IrCo₄ (space group #12)
functional: r2SCAN meta-GGA
net magnetic moment μ: 1.63 μ_B/atom

BaLaCuS₃ (space group #11)
functional: GGA-PBEsol
electron effective mass m*: 0.63 m_0

MgZnS₂ (space group #156), superlattice period 3 + 3
functional: BLYP+U
elastic Debye temperature θ_D: 355.7 K

CrMoB (space group P4/nbm), 2 + 2 superlattice
functional: HSE06 hybrid DFT
volume: 10.5 Å³ per atom

CdHgSe₂ (space group #115), superlattice period 1 + 1
functional: GGA-PBEsol
G_VRH: 14.70 GPa
Young's modulus (Voigt–Reuss–Hill average): 40.29 GPa
Poisson's ratio (Hill): 0.370
longitudinal wave speed c_L in a polycrystal: 3.234 km s⁻¹
transverse wave speed c_T in a polycrystalline solid: 1.467 km s⁻¹
elastic Debye temperature θ_D: 161.0 K

RuPSe (space group P21/c)
functional: SevenNet-l3i5 (machine-learned potential)
volume: 16.7 Å³ per atom

YPtSiGe (space group #38), superlattice period 1 + 1
functional: GGA-PBEsol
E_f: -0.93 eV/atom

FeReAu₂Ga₄ (space group #10), superlattice period 2 + 2
functional: r2SCAN meta-GGA
net magnetic moment μ: 0.30 μ_B/atom

Hf₂Cu₃ (space group #129)
functional: r2SCAN meta-GGA
remark: doubtful: it includes the strain energy of another functional's geometry
E_f: -0.14 eV/atom

A15 Ta3Au (space group Pm-3n)
functional: GGA-PBEsol
E_f: -0.07 eV/atom

MoWV₈ (space group #85), superlattice period 2 + 2
functional: MACE-MPA-0 (machine-learned potential)
compression modulus: 208 GPa

HfZrGe₂ (space group #26), superlattice period 2 + 2
functional: r2SCAN meta-GGA
density of states N(E) averaged over approximately E_F ± 0.4 eV: 0.281 states/eV per atom

Co2FeAl (space group Fm-3m)
functional: HISS
density of states N(E) averaged over approximately E_F ± 0.4 eV: 0.391 states/eV per atom
spin polarization P close to the Fermi level: -36.96 %
largest atomic spin magnetic moment: 3.221 μB
experimental value: CoFe0.5Al0.5 (Pm-3m): ordered moment = 2.68 μB (film, 10 nm, for Fe, 300 K, XMCD sum rules)

Sr₂Y₂CuAgSeSTe₄ (space group #38), superlattice period 1 + 1
functional: GGA-PBEsol
E_f: -1.35 eV/atom

Cs2AuCuTeSe (space group Cm), 1 + 1 superlattice
functional: r2SCAN meta-GGA
electron effective mass m*: 0.36 m_0

LuScCu₂Si₂ (space group #187), superlattice period 2 + 2
functional: r2SCAN meta-GGA
density: 6.703 g cm⁻³
mean distance to the closest neighbouring atom: 2.524 Å
cell parameter a: 4.060 Å
unit cell dimension c: 13.99 Å
mean Lu–neighbor distance (12 nearest neighbors): 2.991 Å
mean Sc–neighbor distance (12 nearest neighbors): 2.862 Å

YPtPdIn (space group #186)
functional: TPSS
calculated band gap E_g: 0.00 eV

lutetium oxybromide (LuOBr), free-standing 2D crystal, bilayer, parallel stacking, Br over Lu
functional: rVV10
bilayer binding energy: 0.289 J/m^2

Sr₂Ag₂Pd₂ZnGe₃ (space group #115), superlattice period 1 + 1
functional: HSE06 hybrid DFT
density of states N(E) averaged over approximately E_F ± 0.4 eV: 0.374 states/eV per atom

Mg₂CrMoN₄ (space group #164), superlattice period 2 + 2
functional: r2SCAN meta-GGA
density of states N(E) averaged over approximately E_F ± 0.4 eV: 0.086 states/eV per atom

BaSrCaSnO (space group #47), superlattice period 3 + 3
functional: HSE06 hybrid DFT
calculated band gap E_g: 0.00 eV

MgNd₂CoCd (space group #123)
functional: r2SCAN meta-GGA
remark: doubtful: the cell isn't fully relaxed
density of states N(E) averaged over approximately E_F ± 0.4 eV: 1.059 states/eV per atom
spin polarization P close to the Fermi level: 40.20 %
largest atomic spin magnetic moment: 2.972 μB

LiMgYAg (space group Pmm2), 2 + 2 superlattice
functional: GGA-PBEsol
remark: doubtful: the cells may differ in a second way, such as a distortion that only some of them made, so their differences needn't come from the stated change
density of states N(E) averaged over approximately E_F ± 0.4 eV: 0.779 states/eV per atom

lanthanum iodide (LaI₃) (space group #176)
functional: r2SCAN meta-GGA
volume: 41.1 Å³ per atom

BaSrMgZnN (space group #47), superlattice period 1 + 1
functional: PET-MAD-S 1.6 (machine-learned potential)
E_f: -0.40 eV/atom

MgYCuAsP (space group #156), superlattice period 1 + 1
functional: GGA-PBEsol
remark: doubtful: the gap is so narrow that the bands may be inverted
harmonic mean of the directional hole effective masses: 0.302 m_0

K₆OSeS (space group #164), superlattice period 2 + 2
functional: GGA-PBEsol
electron effective mass m*: 0.31 m_0

chalcopyrite MgSnSb₂
functional: HSE06 hybrid DFT
density: 4.632 g cm⁻³
mean distance to the closest neighbouring atom: 2.822 Å
cell parameter a: 6.559 Å
unit cell dimension c: 12.88 Å
mean Mg–neighbor distance (4 nearest neighbors): 2.825 Å

Ti2Pd2SiGe (space group Pmn21)
functional: SevenNet-l3i5 (machine-learned potential)
volume: 15.4 Å³ per atom

ScGaNb₂O₈ (space group #3), superlattice period 1 + 1
functional: GGA-PBEsol
volume: 11.1 Å³ per atom

Po2Bi2S, sheet, two layers, parallel, Po over Bi
functional: r2SCAN+D4
ionization energy: 4.99 eV

Mn₂CoIrPt₄ (space group #123), superlattice period 1 + 1
functional: GGA-PBEsol
volume: 13.7 Å³ per atom